Calculated properties

Q: What does r2SCAN+rVV10 give for HgPo (space group Fm-3m)?
A: The mean atomic volume is 29.8 Å³ per atom.
As measured, it has a volume of 30.52 Å³/atom (diffraction).

Task: estimate the r2SCAN+rVV10 result for Cs2RbYCl6 (space group Pmmn).
Answer: mean atomic volume 37.0 Å³ per atom

Q: What does r2SCAN+rVV10 give for monoclinic C10H10N2O6 (space group P21/c, No. 14)?
A: The mean atomic volume is 8.8 Å³ per atom.
As measured, it has a volume of 10.02 Å³/atom (293 K, diffraction).

Task: estimate the r2SCAN+rVV10 result for trigonal NpFr2Cl6 (space group P-3m1, No. 164).
Answer: mean atomic volume 32.6 Å³ per atom

Q: What does r2SCAN meta-GGA give for tetragonal Ir3Ta2Mg (space group P4/mmm, No. 123)?
A: The mean atomic volume is 15.7 Å³ per atom.

Task: estimate the r2SCAN meta-GGA result for tetragonal CrV8 (space group I4/mmm, No. 139).
Answer: mean atomic volume 13.1 Å³ per atom

Task: estimate the r2SCAN meta-GGA result for tetragonal IrNiFe2 (space group I4/mmm, No. 139).
Answer: mean atomic volume 12.3 Å³ per atom

Q: What does r2SCAN+rVV10 give for monoclinic UCI (space group C2/m, No. 12)?
A: The mean atomic volume is 24.3 Å³ per atom.

Q: What does r2SCAN meta-GGA give for La3YCo8P8 (space group P4/mmm)?
A: The mean atomic volume is 15.4 Å³ per atom.

Q: What does r2SCAN+rVV10 give for Hf(HPO4)2·H2O (space group P21/c)?
A: The mean atomic volume is 10.6 Å³ per atom.
Measurements on it find a volume of 11.15 Å³/atom (diffraction).

Q: What does r2SCAN meta-GGA give for orthorhombic Pb3Li14K2O14 (space group Immm, No. 71)?
A: The mean atomic volume is 11.2 Å³ per atom.

Task: estimate the r2SCAN meta-GGA result for Np2C3 (space group I-43d).
Answer: mean atomic volume 14.0 Å³ per atom

Task: estimate the r2SCAN meta-GGA result for orthorhombic ScAgSe2 (space group P212121, No. 19).
Answer: mean atomic volume 22.3 Å³ per atom

Q: What does r2SCAN meta-GGA give for hexagonal Zr4Y3 (space group P63/m, No. 176)?
A: The mean atomic volume is 27.0 Å³ per atom.

Task: estimate the r2SCAN meta-GGA result for monoclinic AlW2V6 (space group C2/m, No. 12).
Answer: mean atomic volume 14.1 Å³ per atom

Task: estimate the r2SCAN meta-GGA result for monoclinic RuAsTe (space group P21, No. 4).
Answer: mean atomic volume 19.9 Å³ per atom

Q: What does r2SCAN meta-GGA give for tetragonal PtCa2SrBa (space group P4/mmm, No. 123)?
A: The mean atomic volume is 40.5 Å³ per atom.

Task: estimate the r2SCAN meta-GGA result for tetragonal AuPd2Y3 (space group P4/mmm, No. 123).
Answer: mean atomic volume 22.0 Å³ per atom

Task: estimate the r2SCAN+U+rVV10 result for monoclinic VNaRb2I6 (space group C2/m, No. 12).
Answer: mean atomic volume 39.5 Å³ per atom

Task: estimate the r2SCAN meta-GGA result for Tm2Mo2C3 (space group C2/m).
Answer: mean atomic volume 14.3 Å³ per atom

Q: What does r2SCAN meta-GGA give for tetragonal Rh4Ni4Fe (space group I4/mmm, No. 139)?
A: The mean atomic volume is 12.4 Å³ per atom.

Q: What does r2SCAN meta-GGA give for orthorhombic Ga3MnSc2 (space group Fmmm, No. 69)?
A: The mean atomic volume is 17.5 Å³ per atom.

Q: What does r2SCAN meta-GGA give for Y4Sc3 (space group R-3)?
A: The mean atomic volume is 29.6 Å³ per atom.

Q: What does r2SCAN+rVV10 give for Cs3KAu2H6 (space group P-3m1)?
A: The mean atomic volume is 23.6 Å³ per atom.

Q: What does r2SCAN meta-GGA give for tetragonal RuRb4O4 (space group I4/m, No. 87)?
A: The mean atomic volume is 20.8 Å³ per atom.

Q: What does r2SCAN+rVV10 give for CaTeSe2 (space group P4/mmm)?
A: The mean atomic volume is 26.7 Å³ per atom.

Q: What does r2SCAN meta-GGA give for HfAl7 (space group Fm-3m)?
A: The mean atomic volume is 16.6 Å³ per atom.

Q: What does r2SCAN meta-GGA give for Rh5Ga6 (space group Immm)?
A: The mean atomic volume is 14.3 Å³ per atom.

Task: estimate the r2SCAN+rVV10 result for monoclinic CsSeS2 (space group C2/c, No. 15).
Answer: mean atomic volume 35.6 Å³ per atom

Task: estimate the r2SCAN meta-GGA result for tetragonal Al7PtSr2 (space group P-4m2, No. 115).
Answer: mean atomic volume 21.2 Å³ per atom

Q: What does r2SCAN meta-GGA give for BaSn2Ge2 (space group I4/mmm)?
A: The mean atomic volume is 28.6 Å³ per atom.

Q: What does r2SCAN meta-GGA give for ScMn5Ga7 (space group Imm2)?
A: The mean atomic volume is 15.3 Å³ per atom.